- Hf3S3SeTe2 [P31m], +3.38% shear strain between [11-20] and [0001]: rVV10 (remark: without LO-TO splitting) ω_max(Γ) 276 cm^-1
- Cu2ZnIn2Se3S2 [Cm, monoclinic]: GGA-PBEsol (remark: without LO-TO splitting) ω_max(Γ) 327 cm^-1
- PbCl4 [I-42m]: DFT-LDA (remark: without LO-TO splitting) ω_max(Γ) 331 cm^-1
- InGaAsSb [Pmn21, orthorhombic]: r²SCAN (remark: without LO-TO splitting) ω_max(Γ) 246 cm^-1
- aluminum antimonide, +0.75% shear, axes [110] and [001]: r²SCAN (remark: without LO-TO splitting) ω_max(Γ) 315 cm^-1 [measured: unstrained AlSb (F-43m): highest zone-centre phonon = 319 cm⁻¹ (infrared reststrahlen reflectivity)]
- MoMn2Al [Fm-3m, cubic]: AM05 (remark: without LO-TO splitting) ω_max(Γ) 368 cm^-1
- Ti2VSi3 [Amm2]: DFT-LDA (remark: without LO-TO splitting) ω_max(Γ) 416 cm^-1
- Zr3SSe5 [P3m1], at 2 GPa: rVV10 (remark: without LO-TO splitting) ω_max(Γ) 305 cm^-1